Computed values

Crystal & Symmetry & System & Method & Remark & Result & lab value \\
\hline
silver calcium gallium telluride (AgCa₂GaTe₄) & No. 121 & - & AK13 & doubtful & hole conductivity effective mass (directional harmonic mean) 1.708 m_e & - \\
vanadium iron sulfide (VFe₅S₈) & No. 6 & - & GGA-PBEsol & - & volume per atom 14.7 Å3/atom & - \\
SOCl2 & P21/c & - & HSE03 & - & calculated Eg 4.86 eV & - \\
IrNi5 & P-62m & - & vdW-DF-cx & - & electronic density of states near the Fermi level (within about 0.2 eV) 1.689 states/eV per atom; degree of spin polarisation around EF -47.75 %; largest local spin magnetic moment μ_spin 0.655 μB & - \\
CsCl-type lead selenide & - & at 4 GPa & r²SCAN & - & ⟨vF⟩ 5.317 10⁵ m/s & - \\
WC-type molybdenum monocarbide & - & -0.75% biaxial strain in the (0001) plane & r²SCAN & - & electronic density of states near the Fermi level (within about 0.2 eV) 0.193 states/eV per atom; ⟨vF⟩ 5.846 10⁵ m/s; strain energy Es 2.929 meV/atom; average in-plane stress (tensile positive) -6.225 GPa & - \\
In2TeSe & P-3m1 & - & vdW-DF-cx & doubtful: the gap is so narrow that the bands may be crossed or inverted & calculated Eg 0.10 eV & - \\
MgPb₄SeTe₄ & No. 139 & - & SevenNet-l3i5 (machine-learned potential) & - & second-order elastic constant C44 9.32 GPa; ν (Hill average) 0.270; aggregate compressional wave velocity VP 2.869 km/s; polycrystalline shear wave velocity 1.611 km/s; Debye temperature derived from elastic moduli 166.1 K & - \\
LaSeI & No. 62 & - & r²SCAN & - & formation energy per atom -2.08 eV atom⁻¹ & - \\
BiCuRb₂Cs₃Sb & No. 160 & - & r²SCAN & - & calculated Eg 1.15 eV & - \\
Fe2CoPd9 & P4/mmm & +6.75% shear strain between [001] and [100] & GGA-PBEsol & - & average nearest-neighbour interatomic distance 2.605 Å; shortest Pd–X distance (X in the first shell) 2.600 Å; longest Pd–neighbour distance in the first coordination sphere 2.800 Å & - \\
strontium hafnium selenide & No. 140 & - & GGA-PBEsol & doubtful & average high-frequency dielectric constant 12.14; isotropically averaged refractive index n(λ → ∞) 3.485 & - \\
strontium zirconium titanium oxide (Sr₂ZrTiO₆) & No. 225 & - & HSE & - & formation energy per atom -3.33 eV atom⁻¹ & - \\
Hf₂WPt intermetallic & No. 123 & - & rSCAN & - & formation energy per atom -0.59 eV atom⁻¹ & - \\
Al₅PAs₄ & No. 166 & +1.2% uniaxial strain along [0001] & GGA-PBEsol & - & volume per atom 17.7 Å3/atom & - \\
MoBaPO₆ & No. 149 & - & LAK & - & net magnetization 0.11 μ_B/atom & - \\
carbon ditelluride & No. 60 & -0.8% biaxial strain in the (001) plane & HSE06+D3 & - & unit cell dimension a 6.575 Å; lattice constant b 8.502 Å; unit-cell edge length c 8.219 Å; D_calc 3.863 g cm⁻³; average nearest-neighbour interatomic distance 1.895 Å; shortest C–X distance (X in the first shell) 1.895 Å & - \\
SrHSeBr & No. 186 & - & N12 & - & second-order elastic constant C13 15.23 GPa; second-order elastic constant C33 17.10 GPa; second-order elastic constant C44 10.89 GPa; ν (Hill average) 0.422 & - \\
palladium tin telluride (Pd₅SnTe₂) & No. 139 & -2% biaxial strain in the (001) plane & r2SCAN+D3(BJ) & - & volume per atom 19.2 Å3/atom & - \\
titanium nitride (Ti₈N) & No. 136 & - & r²SCAN & without LO-TO splitting & ω_max(Γ) 595 cm^-1 & - \\
L10 FeNi & P4/mmm & - & GGA-PBEsol & - & volume per atom 10.7 Å3/atom & volume 11.49 Å³/atom (diffraction) \\
tantalum vanadium sulfide (Ta₂VS₆) & No. 162 & - & rev-vdW-DF2 & - & volume per atom 18.7 Å3/atom & - \\
TaCoNiGa intermetallic & No. 129 & - & HSE & - & electronic density of states near the Fermi level (within about 0.4 eV) 0.287 states/eV per atom; degree of spin polarisation around EF -25.68 %; largest local spin magnetic moment μ_spin 1.607 μB & - \\
3C-silicon carbide & - & +2% biaxial strain in the (111) plane & PET-OMAD-S (machine-learned potential) & - & strain energy Es 13.83 meV/atom; average in-plane stress (tensile positive) 10.30 GPa & - \\